{"compound": "triclinic MnCoPtNi", "space_group": "P-1, no. 2", "method": "GGA-PBEsol", "near-Fermi-level density of states (DOS, window half-width ≈ 0.4 eV) [states/eV per atom]": 1.256, "near-EF spin polarization [%]": 24.82, "largest local spin magnetic moment μ_spin [μB]": 2.879}
{"compound": "NbMo5", "space_group": "P2/m", "method": "r2SCAN meta-GGA", "near-Fermi-level density of states (DOS, window half-width ≈ 0.4 eV) [states/eV per atom]": 0.518}
{"compound": "monoclinic Hf4PdIn", "space_group": "P2/m, no. 10", "method": "GGA-PBEsol", "near-Fermi-level density of states (DOS, window half-width ≈ 0.4 eV) [states/eV per atom]": 0.785, "highest zone-center phonon frequency of the computed cell [1/cm]": 190.7}
{"compound": "L12 Ni3Co", "method": "HSE12", "near-Fermi-level density of states (DOS, window half-width ≈ 0.4 eV) [states/eV per atom]": 0.374, "near-EF spin polarization [%]": -43.15, "largest local spin magnetic moment μ_spin [μB]": 2.208, "lab value": "Ni3Co (alloy, Fm-3m): ordered moment = 1.9 μB (for Co, neutron diffuse scattering)"}
{"compound": "hexagonal Os", "space_group": "P63/mmc, no. 194", "method": "LAK", "remark": "doubtful", "near-Fermi-level density of states (DOS, window half-width ≈ 0.4 eV) [states/eV per atom]": 0.531}
{"compound": "MgRhN", "space_group": "P42/mmc", "method": "TPSS", "near-Fermi-level density of states (DOS, window half-width ≈ 0.4 eV) [states/eV per atom]": 0.367}
{"compound": "monoclinic Zr2PSe2", "space_group": "C2/m, no. 12", "method": "HSE03+SOC", "near-Fermi-level density of states (DOS, window half-width ≈ 0.4 eV) [states/eV per atom]": 0.276}
{"compound": "CaNi2Sn2O7", "space_group": "I4/mmm", "method": "DFT-LDA", "remark": "not the ground state", "near-Fermi-level density of states (DOS, window half-width ≈ 0.4 eV) [states/eV per atom]": 0.305, "near-EF spin polarization [%]": -33.48, "largest local spin magnetic moment μ_spin [μB]": 1.365}